La2NiGa12 (P4/nbm): calculated and measured properties

Volume: calculated: DFT (r2SCAN) 18.94 Å³/atom | experiment: 19.11 Å³/atom (298 K, diffraction)